Computed values

PET-MAD-S 1.6 (machine-learned potential) predicts that AsCdO6V (space group P-1) (remark: without LO-TO splitting) has an ω_max(Γ) of 945 cm-1.

GGA-PBEsol gives SbNbO4 (space group P-1) (remark: doubtful: it relaxed to a cell whose proportions differ from the given one's by over 8%; without LO-TO splitting) an ω_max(Γ) of 860 cm-1.

PBE+D3 gives zinc-blende InN ((001) biaxial strain, ε = -4.5%) (remark: without LO-TO splitting) an ω_max(Γ) of 498 cm-1. Experiment gives InN (F-43m) a highest zone-centre phonon of 457 cm⁻¹ (film, Raman scattering).

GGA-PBE predicts that ordered Mg0.5Cd0.5Ga2O4 (space group F-43m) ((001) biaxial strain, ε = -1%) (remark: without LO-TO splitting) has an ω_max(Γ) of 714 cm-1.

SevenNet-0 (machine-learned potential) predicts that SiSn (space group Imm2) (remark: without LO-TO splitting) has an ω_max(Γ) of 429 cm-1.

PET-OMAD-S (machine-learned potential) predicts that Al2GaSb3 (space group P3m1) (under uniaxial strain of -2.4% in the [0001] direction) (remark: without LO-TO splitting) has an ω_max(Γ) of 332 cm-1.

GGA-PBE gives CdN2Sn (space group P-4m2) (remark: without LO-TO splitting) an ω_max(Γ) of 543 cm-1.

PET-OMat-S (machine-learned potential) predicts that ordered HfGe0.5Si0.5O4 (space group P-4m2) (remark: without LO-TO splitting) has an ω_max(Γ) of 1064 cm-1.

GGA-PBEsol gives ordered AlP0.5Sb0.5 (space group R3m) ((0001) biaxial strain, ε = -1%) (remark: without LO-TO splitting) an ω_max(Γ) of 417 cm-1.

r²SCAN predicts that rock-salt CaO (space group Fm-3m) (at p = 9 GPa) (remark: without LO-TO splitting) has an ω_max(Γ) of 340 cm-1. In the lab, CaO (Fm-3m) at ambient pressure shows a highest zone-centre phonon of 295 cm⁻¹ (infrared dielectric response).

r2SCAN+D4 predicts that ordered In0.25Ga0.75As (space group P-43m) (remark: without LO-TO splitting) has an ω_max(Γ) of 255 cm-1.

PET-OMat-S (machine-learned potential) gives LaTeCl (space group P4/nmm) (-2.4% uniaxial strain along [110]) (remark: without LO-TO splitting) an ω_max(Γ) of 247 cm-1.

vdW-DF-cx predicts that 2H-GaSb (under uniaxial strain of -1.5% in the [0001] direction) (remark: without LO-TO splitting) has an ω_max(Γ) of 227 cm-1. Experimentally, unstrained GaSb (zinc blende, F-43m) has a highest zone-centre phonon of 225.6 cm⁻¹ (Raman scattering).

GGA-PBEsol predicts that ordered Mg0.5Zn0.5O (space group R-3m) (-3% [0001] uniaxial strain, lateral dimensions fixed) (remark: without LO-TO splitting) has an ω_max(Γ) of 555 cm-1.

GGA-PBE gives AlCoMoTi (space group Pmmm) ((010) biaxial strain, ε = -1.5%) (remark: without LO-TO splitting) an ω_max(Γ) of 415 cm-1.

GFN1-xTB (tight binding) predicts that InGaN2 (space group P3m1) (-3% uniaxial strain along [1-100]) (remark: without LO-TO splitting) has an ω_max(Γ) of 471 cm-1.

r²SCAN predicts that ordered In0.5Al0.5P0.5As0.5 (space group Pmm2) (remark: without LO-TO splitting) has an ω_max(Γ) of 400 cm-1.

GGA-PBEsol gives AgTh2 (space group I4/mcm) (with the lattice vectors of Th2Cu) (remark: without LO-TO splitting) an ω_max(Γ) of 185 cm-1.

GGA-PBE gives Ta2S5 (space group Cmmm) (remark: without LO-TO splitting) an ω_max(Γ) of 399 cm-1.

GGA-PBEsol gives In2O (space group Pn-3m) (remark: without LO-TO splitting) an ω_max(Γ) of 317 cm-1.

r²SCAN predicts that CuO2Sc (space group R-3m) (with the lattice vectors of CuInO2) (remark: without LO-TO splitting) has an ω_max(Γ) of 638 cm-1.

GGA-PBE predicts that NbW (space group Pm-3m) (remark: without LO-TO splitting) has an ω_max(Γ) of 228 cm-1.

Tersoff (force field) predicts that ordered Si0.5Ge0.5 (space group P-3m1) (under uniaxial strain of -4.5% in the [0001] direction) (remark: without LO-TO splitting) has an ω_max(Γ) of 541 cm-1. When Si0.5Ge0.5 (diamond-type random alloy, Fd-3m) is measured, the highest zone-centre phonon is 490 cm⁻¹ (film, 300 K, Raman scattering).

r²SCAN gives CGe4 (space group I-4m2) (remark: without LO-TO splitting) an ω_max(Γ) of 564 cm-1.

PET-OMat-S+D3(BJ) (machine-learned potential) predicts that Ge3N8Zr3 (space group Imm2) (remark: without LO-TO splitting) has an ω_max(Γ) of 846 cm-1.

GGA-PBEsol gives Hf2O8PbSi (space group I-4m2) (remark: without LO-TO splitting) an ω_max(Γ) of 924 cm-1.

GGA-PBEsol gives a free-standing 2D crystal of IPW (with the lattice vectors of WPBr) (remark: without LO-TO splitting) an ω_max(Γ) of 312 cm-1.

MACE-MPA-0 (machine-learned potential) gives Fe7MnNi5Pt (space group P4mm) (remark: without LO-TO splitting) an ω_max(Γ) of 246 cm-1.

SevenNet-0 (machine-learned potential) gives AgCuSn2 (space group P-3m1) (remark: without LO-TO splitting) an ω_max(Γ) of 210 cm-1.

AM05 predicts that AlNbO4 (space group Pnc2) (remark: without LO-TO splitting) has an ω_max(Γ) of 867 cm-1.

rev-vdW-DF2 predicts that 3R-MoSe2 (space group R3m) (+1.5% biaxial strain in the (0001) plane) (remark: without LO-TO splitting) has an ω_max(Γ) of 333 cm-1. Measurements on MoSe2 (bilayer, P63/mmc) find a highest zone-centre phonon of 354 cm⁻¹ (few layers, 2 layers, 4 K, near-resonant Raman).

SCC-DFTB (tight binding) predicts that hexagonal diamond Si (space group P63/mmc) (+1.2% biaxial strain in the (0001) plane) (remark: without LO-TO splitting) has an ω_max(Γ) of 503 cm-1. In experiments on unstrained Si (4-layer polytype, P63/mmc), the highest zone-centre phonon is 516 cm⁻¹ (powder, Raman at room temperature).